Computed values

With PBEsol, we obtain for aluminium orthovanadate (P-421m, No. 113) a volume of 9.7 Å³ per atom. Calculations on BaSrZr2O6 (Amm2, No. 38) with PBE+U yield a volume of 14.8 Å³ per atom. With PBE+U, we obtain for SrNi2As2O8 (R-3, No. 148) a volume of 12.6 Å³ per atom. When unstrained Er (P63/mmc) is measured, the volume is 30.50 Å³/atom (43 K, diffraction). Calculations on fcc elemental erbium ([001] axis strained uniaxially by -0.8%) with PBEsol yield a volume of 30.2 Å³ per atom. With PBE+D3(BJ), we obtain for W3MoSe6Te2 (Pmm2) (+2% uniaxial strain along [001]) a volume of 21.3 Å³ per atom. Calculations on IrMoO5 (Amm2) (-2.4% biaxial strain in the (001) plane) with MACE-MPA-0 (machine-learned potential) yield a volume of 13.2 Å³ per atom. With PBE+D3(BJ), we obtain for AuIn (P4/mmm, No. 123) a volume of 20.4 Å³ per atom. Experiment gives HgIn2S4 (Fd-3m) at ambient pressure a volume of 22.57 Å³/atom (diffraction). Calculations on HgIn2S4 (I-4) (at 2 GPa) with PBEsol yield a volume of 23.8 Å³ per atom. With PET-MAD-S 1.6 (machine-learned potential), we obtain for ordered Sc0.25Al0.75N (Pm-3m, No. 221) a volume of 9.1 Å³ per atom. With PBE+D3(BJ), we obtain for WMoSe3Te (P3m1, No. 156) ([0001] axis strained uniaxially by -0.8%) a volume of 20.7 Å³ per atom. Calculations on Na5InGe2 (P21/m) (-0.8% uniaxial strain along [100]) with MACE-MPA-0 (machine-learned potential) yield a volume of 28.3 Å³ per atom. Calculations on barium fluorohydride (F-43m, No. 216) with PET-OMat-S (machine-learned potential) yield a volume of 20.9 Å³ per atom. With rVV10, we obtain for SnPtS4 (P-3m1, No. 164) a volume of 21.3 Å³ per atom. With PBE, we obtain for Cs2TlGaI3F3 (R3m, No. 160) a volume of 36.4 Å³ per atom. With PBEsol, we obtain for HfSi2O6 (C2, No. 5) a volume of 15.5 Å³ per atom. Calculations on TiPt3Si4 (Pm, No. 6) (under an applied pressure of 6 GPa) with PBE yield a volume of 15.0 Å³ per atom.